According to r2SCAN meta-GGA, CaLu2HfO6 (P-1) has a volume of 12.5 Å³/atom.

According to r2SCAN meta-GGA, Hf(SeO3)2 (hafnium selenite) (P2_1/c) has a volume of 15.7 Å³/atom.

According to r2SCAN+U, V2O3 (vanadium(III) oxide) (C2/m) has a volume of 11.9 Å³/atom. In experiments on V2O3 (R-3c), the volume is 9.88 Å³/atom (diffraction).

According to r2SCAN+rVV10, MoTi2Li2OF14 (I4_1/a) has a volume of 12.5 Å³/atom.

At the DFT (PBE) level, SrLaReC2 (Pnma) shows a volume of 19.9 Å³/atom.

At the r2SCAN meta-GGA level, VCsF3 (R-3m) shows a volume of 17.0 Å³/atom.

According to r2SCAN+rVV10, LiFeS2 (Pna21) has a volume of 19.6 Å³/atom.

At the r2SCAN meta-GGA level, Fe3Na9S8 (Cm) shows a volume of 22.5 Å³/atom.

At the r2SCANh level, AgInS2 (silver indium sulfide) (R-3m) shows a volume of 19.9 Å³/atom. In the lab, it shows a volume of 19.76 Å³/atom (diffraction).

At the r2SCAN+rVV10 level, Al4BiSe5 (P1) shows a volume of 26.0 Å³/atom.

According to r2SCAN meta-GGA, UBiSe (P4/nmm) has a volume of 28.2 Å³/atom.

At the r2SCAN meta-GGA level, Co2ZrLuSi6 (Cmcm) (non-spin-polarized) shows a volume of 15.2 Å³/atom.